First-principles data

* SrZnF4 in I41/a: DFT (r2SCAN) volume 14 Å³ per atom; vs experimental value: volume = 14.42 Å³/atom (diffraction)
* triclinic Al3Ga5Sr4O16 in P1, start: r²SCAN: G0W0@r2SCAN least direct gap by G0W0 from r2SCAN 6.37 eV, excess of the least direct gap over the band gap by G0W0 from r2SCAN 0.00 eV
* tetragonal NaBF4 in I-42m: DFT (r2SCAN) largest coupling of a longitudinal thickness vibration 1.8 %, largest longitudinal piezoelectric strain coefficient 4.9 pC/N, largest longitudinal piezoelectric stress coefficient 0.20 C/m², largest transverse coefficient e31,f of a clamped film 0.23 C/m², largest longitudinal piezoelectric voltage coefficient 125.0 mV m/N, largest harvesting figure e31,f²/ε 1.5 GPa
* rhombohedral Zn4RbAs3 in R-3m: r2SCAN+rVV10 volume 22 Å³ per atom; vs experimental value: Zn4RbAs3 (P4/mmm): volume = 22.52 Å³/atom (200 K, diffraction)
* LaOsPO in P4/nmm: PBEsol, fully quasi-harmonic mean linear thermal expansion at 300 K in the full quasi-harmonic approximation by PBEsol 7.2 10⁻⁶/K
* 2H-WTe2 in P63/mmc: hybrid DFT (HSE06) calculated band gap 1.3 eV; vs experimental value: WTe2 (1T', 6-layer polytype): band gap = 0.06 eV (quantum spin Hall monolayer on bilayer graphene/6H-SiC, ARPES)
* hexagonal Ga2Rh3Ac in P6/mmm: r2SCAN+rVV10 magnetic moment 0.0 μB per atom
* tetragonal Cu2Pd5Pr(116) slab in I4/mmm: DFT (PBEsol) work function 4.2 eV
* NaCl-type CuCl: DFT (r2SCAN) (remark: without LO-TO splitting) highest zone-center phonon 40 cm⁻¹; vs experimental value: CuCl (F-43m): highest zone-centre phonon = 166 cm⁻¹ (4.2 K, inelastic neutron scattering)
* orthorhombic CuSr2LiN2 in Pmmm: r2SCAN+rVV10 formation energy -0.6 eV per atom
* trigonal SnAsBr in P-3m1: DFT (r2SCAN) electronic permittivity by r2SCAN 7.42
* tetragonal AuPd11Ac4 in I4/mmm: DFT (r2SCAN) volume 20 Å³ per atom
* monoclinic HfTe3 in P2_1/m: r2SCAN+rVV10 share of sunlight that a flat surface absorbs 57 %, plasmonic quality −ε1/ε2 at 1550 nm 0.31, reflectance at 1550 nm 45 %, contrast of the reflectance between polarisations at 1550 nm 55 points
* cubic Ba3PCl3 in Pm-3m: r2SCAN+D3 magnetic moment 0.0 μB per atom
* orthorhombic Mg4Na3RbF12 in Cmcm: PBEsol, of the electrons alone, at long wavelengths refractive index 1.433, birefringence 0.001
* B2 MgLa: r2SCAN+rVV10 calculated band gap 0.0 eV; vs experimental value: band gap = 0 eV (a metal, no gap)
* YB2C2 in Pbam: PBEsol, Reuss's bound at 300 K Reuss bulk modulus at 300 K by PBEsol 166.6 GPa; vs experimental value: YB2C2 (P4/mbm): bulk modulus = 116 GPa (polycrystal)
* monoclinic TiLi4SiO6 in Cm, temperature: 300: DFT (r2SCAN) lattice thermal conductivity in its best direction at 300 K by the Boltzmann equation in r2SCAN 11.10 W/(m K), mean lattice thermal conductivity with one isotope of each element at 300 K by the Boltzmann equation in r2SCAN 9.29 W/(m K), share of the heat-carrying phonons' scattering that is by four-phonon collisions at 300 K by the Boltzmann equation in r2SCAN 8 %, free path beyond which half of the heat is carried at 300 K by the Boltzmann equation in r2SCAN 35.0 nm
* Pb2MgF6 in Aea2: DFT (r2SCAN) formation energy -3.0 eV per atom
* trigonal Sn4Pb2K3H3 in P31m: hybrid DFT (HSE06) calculated least direct gap 0.63 eV
* Sc2NH in R-3m: DFT (PBE) formation energy -1.1 eV per atom
* tetragonal Sc2LiF7 in P4/mbm: DFT (r2SCAN) volume 13 Å³ per atom
* monoclinic Ra2AgO3 in C2/m: r2SCAN with independent particles and r2SCAN's gap electronic permittivity by independent particles 11.24, spread of the onset of absorption between polarisations 1.60 eV
* trigonal InBiPbS3 in P3m1: r2SCAN+rVV10 magnetic moment 0.0 μB per atom